Calculated properties

CdAl$_{2}$SiO$_{6}$ [P$\bar{6}$m2] / SevenNet-l3i5 (machine-learned potential) (remark: doubtful: it relaxed to a cell whose proportions differ from the given one's by over 8%) / volume: 12.3 Å³ per atom
1T-SnSe$_{2}$, -1% biaxial strain in the (0001) plane / r2SCAN+rVV10 / volume: 26.1 Å³ per atom; vs measured: unstrained SnSe2 (P-3m1): volume 25.73 Å³/atom (diffraction)
Na$_{2}$SO [P$\bar{6}$m2], at 5 GPa / PET-MAD-S 1.6 (machine-learned potential) / volume: 15.3 Å³ per atom
B2NAs [P3m1] / PET-OMat-S (machine-learned potential) / volume: 9.9 Å³ per atom
Y$_{2}$VN$_{2}$O$_{2}$ [P$\bar{6}$m2], at 2.5 GPa / DFT-PBE / volume: 12.9 Å³ per atom
B2 NiAl [Pm-3m], at 4.5 GPa / BLYP / volume: 12.2 Å³ per atom; vs measured: NiAl (Pm-3m) at ambient pressure: volume 11.96 Å³/atom (diffraction)
rhombohedral KNbO$_{3}$ / PET-MAD-S 1.6 (machine-learned potential) / volume: 13.1 Å³ per atom; vs measured: KNbO3 (P4mm): volume 12.98 Å³/atom (diffraction)
CoIr$_{2}$ [P$\bar{3}$m1], +3% biaxial strain in the (0001) plane / DFT-PBE / volume: 14.1 Å³ per atom